How well do first-principles methods describe C16H18N2 (P-1)?

Volume
- measured: 9.22 Å³/atom (300 K, diffraction)
- measured: 9.22 Å³/atom (300 K, diffraction)
- calculated, r²SCAN+rVV10: 8.43 Å³/atom